r2SCAN run on ZnPtF6 (R-3) finished: bulk modulus = 42 GPa
SevenNet-0 (machine-learned potential) run on Ag5SnSb (P4/mmm) (remark: doubtful: it relaxed to a cell whose proportions differ from the given one's by over 8%) finished: bulk modulus = 69 GPa
PET-OMat-S (machine-learned potential) run on cubic AgTaO3 finished: bulk modulus = 202 GPa
r²SCAN+D3(BJ) run on MoNb2WSe8 (Pmm2) finished: bulk modulus = 50 GPa
PBEsol run on HfAuGa (P-62m) finished: bulk modulus = 143 GPa
PBEsol run on In4NAs3 (P3m1) finished: bulk modulus = 63 GPa
LDA run on Sn2TiSSe5 (P3m1) finished: bulk modulus = 38 GPa
PET-OMat-S (machine-learned potential) run on Ca4MgIn3 (R-3m) finished: bulk modulus = 32 GPa
r2SCAN run on ZnTlGaSe2Te2 (C2) finished: bulk modulus = 33 GPa
rVV10 run on Mo2Zr2S5Te3 (P3m1) finished: bulk modulus = 42 GPa
r2SCAN run on CuReO4 (I41cd) finished: bulk modulus = 45 GPa [observed: bulk modulus = 26 GPa (295 K, synchrotron X-ray diffraction in a diamond anvil cell with helium)]
EAM (force field) run on Co2PdNi2 (C2/m) finished: bulk modulus = 163 GPa
PET-OMAD-S (machine-learned potential) run on Ca2MgTe3 (Immm) finished: bulk modulus = 42 GPa
r2SCAN run on MgZrS2 (P63/mmc) finished: bulk modulus = 109 GPa
HSE06 run on Ca4SbSe2Cl (I4/mmm), lattice parameters set to Ca4AsSe2Cl values finished: bulk modulus = 53 GPa
PET-OMat-S (machine-learned potential) run on CoRhAl5 (R3m) finished: bulk modulus = 111 GPa
r2SCAN run on AgZnInSe3 (Cm) finished: bulk modulus = 55 GPa
SevenNet-0 (machine-learned potential) run on Ag2InGaO4 (P-3m1) finished: bulk modulus = 117 GPa
SevenNet-0 (machine-learned potential) run on ordered Zn0.75Hg0.25Se (Fmm2), Amm2 atomic arrangement finished: bulk modulus = 52 GPa
r2SCAN run on Ni5Cu3 (Cmmm) finished: bulk modulus = 196 GPa
PBEsol run on La2Pt2In (P4/mbm) finished: bulk modulus = 93 GPa
r2SCAN run on TaCu2Al5 (I4/mmm) finished: bulk modulus = 133 GPa
PET-OMat-S (machine-learned potential) run on Ba2IrScO6 (Fm-3m) finished: bulk modulus = 147 GPa
PBEsol run on HgAl2Te4 (P-42m) finished: bulk modulus = 34 GPa